How well do first-principles methods describe C8H8Cl2O6 (P21/c)?

Volume: calculated: r²SCAN+rVV10 10.27 Å³/atom | measured: 11.04 Å³/atom (150 K, diffraction)